In2BAs3 [No. 156], -1% uniaxial strain along [0001] | DFT (PBEsol) | theoretical band gap: 0.00 eV
MgGe2SnSe5 [No. 156] | DFT-LDA | volume: 21.9 Å³/atom
zincblende NbN | PW91 | density of states within about 0.2 eV of the Fermi level: 0.705 states/eV per atom | mean Fermi velocity: 3.638 10⁵ m/s
Ga2NAs [No. 156], on the lattice of Ga2NP | optB88-vdW | density of states within about 0.2 eV of the Fermi level: 0.129 states/eV per atom
Fe3Co3Pt2 intermetallic [No. 47] | EAM (force field) (remark: without LO-TO splitting) | highest zone-center phonon: 275 cm-1
CaGa2 intermetallic [No. 194], at 0.5 GPa | PET-MAD-S 1.6 (machine-learned potential) | volume: 21.0 Å³/atom
zincblende ZnTe | DFT (PBE) (remark: doubtful) | mean electronic relative permittivity: 9.125 [measured: electronic permittivity 7.28]
MoS2 (molybdenum sulfide), nanosheet, +1.5% uniaxial strain along a shortest lattice vector | PET-OMAD-S (machine-learned potential) (remark: without LO-TO splitting) | highest zone-center phonon: 459 cm-1
Mo7Rh [Amm2] | DFT (PBEsol) | density of states within about 0.2 eV of the Fermi level: 0.993 states/eV per atom
Li2NiInF7 [Imma] | r2SCAN meta-GGA | largest spin moment on one atom: 1.750 μB
rock-salt ZnO [Fm-3m], +2% uniaxial strain along [110] | GW (G0W0@PBE) | theoretical band gap: 2.17 eV [measured: unstrained ZnO (phase not stated): band gap 3.37 eV (bulk literature value)]
CdHfO3 (cadmium hafnium oxide) [No. 12] | DFT-LDA | formation energy: -2.82 eV/atom
Y2SmO4Cl [No. 123] | DFT (PBE) | magnetic moment: 0.62 μB/atom
Cd2Sn2S3Te [Pmmm], at 2 GPa | DFT (PBE) | volume: 24.0 Å³/atom
Cd2Hg2ZnSe5 [Imm2] | PET-OMat-S (machine-learned potential) | lowest optical phonon at the zone centre (negative if imaginary): 22.73 cm⁻¹
Zr3SiO4 [Imm2] | DFT (PBE) | density of states within about 0.2 eV of the Fermi level: 0.389 states/eV per atom
FeOCl-type ZrNBr | GW (G0W0@PBE) | theoretical smallest direct gap: 2.884 eV
YAlN2 (yttrium aluminum nitride) [No. 156] | DFT (PBEsol) (remark: doubtful: it includes the strain energy of another functional's geometry) | formation energy: -1.29 eV/atom
Li2NaAs (lithium sodium arsenide) [No. 225] | DFT (PBE) | electron effective mass: 0.29 m_e
CsCl-type PtSc | r2SCAN meta-GGA | volume: 17.8 Å³/atom [measured: volume 17.45 Å³/atom (diffraction)]
CdPb3S2Te2 [No. 123] | PET-MAD-S 1.6 (machine-learned potential) | volume: 29.5 Å³/atom
Ti2Se3S, sheet, +3% biaxial strain in its plane | PET-MAD-S 1.6+D3(BJ) (machine-learned potential) | energy relative to the unstrained cell: 17.72 meV/atom | mean in-plane stress, positive in tension: 2.594 N/m
SnMgO2, sheet, -2% biaxial strain in its plane | PET-MAD-S 1.6 (machine-learned potential) | energy relative to the unstrained cell: 3.915 meV/atom | mean in-plane stress, positive in tension: -2.291 N/m
BeHgZn2Te4 (beryllium mercury zinc telluride) [No. 5], +2.4% biaxial strain in the (001) plane | GLLB-SC | electron effective mass: 0.10 m_e